Calculated properties

Formula & Symmetry & System & Theory & Remark & Result & measured \\
\hline
Zn$_{2}$NiLi & Fm$\bar{3}$m & - & r²SCAN & - & density of states within about 0.2 eV of the Fermi energy 0.364 states/eV per atom; average band velocity magnitude at E$_{F}$ 8.554 10⁵ m/s & - \\
2H-copper indium oxide & P6$_{3}$/mmc & uniaxial [0001] strain of +2% & GGA-PBEsol & - & average volume per atom 13.7 Å³/atom & unstrained CuInO2 (R-3m): volume = 13.60 Å³/atom (diffraction) \\
Sn$_{2}$HfBa$_{3}$O$_{9}$ & P$\bar{3}$m1 & - & GGA-PBEsol & - & average volume per atom 14.1 Å³/atom & - \\
SnInO$_{3}$Br & Pmmm & (001) plane strained biaxially by +2.4% & GGA-PBEsol & - & unit cell dimension a 3.683 Å; unit-cell parameter b 4.097 Å; c lattice constant 6.552 Å; density 6.071 g/cm³; mean nearest-neighbour distance 2.142 Å; distance from indium to the closest atom in its first coordination shell 1.999 Å & - \\
rock-salt indium phosphide & - & - & GGA-PBE & - & average volume per atom 21.2 Å³/atom & InP (F-43m): volume = 25.03 Å³/atom (diffraction) \\
Ga$_{4}$Na$_{9}$ & Cmcm & (001) plane strained biaxially by +3% & GGA-PBEsol & - & energy relative to the unstrained structure 6.201 meV per atom; average in-plane normal stress (+ tensile, − compressive) 1.191 GPa & - \\
SbAuPdSn & P3m1 & - & GGA-PBEsol & without LO-TO splitting & highest Γ-point phonon frequency 187 1/cm & - \\
InScTe$_{3}$ & P3m1 & - & PBE+D3(BJ) & - & ΔE$_{f}$ -0.51 eV atom⁻¹ & - \\
Nb$_{8}$As$_{3}$P$_{5}$ & Cm & - & r²SCAN & - & average volume per atom 16.6 Å³/atom & - \\
CrPb & P63/mmc & on the lattice of CrSb & DFT-LDA & - & total magnetic moment per atom 1.44 μ_B/atom & - \\
InAlSn2O6 & R3 & - & MACE-MPA-0 (machine-learned potential) & without LO-TO splitting & highest Γ-point phonon frequency 587 1/cm & - \\
Sn$_{2}$F$_{3}$I & Cmcm & uniaxial [100] strain of -0.5% & HSE06@PBE & - & calculated bandgap energy 2.93 eV & - \\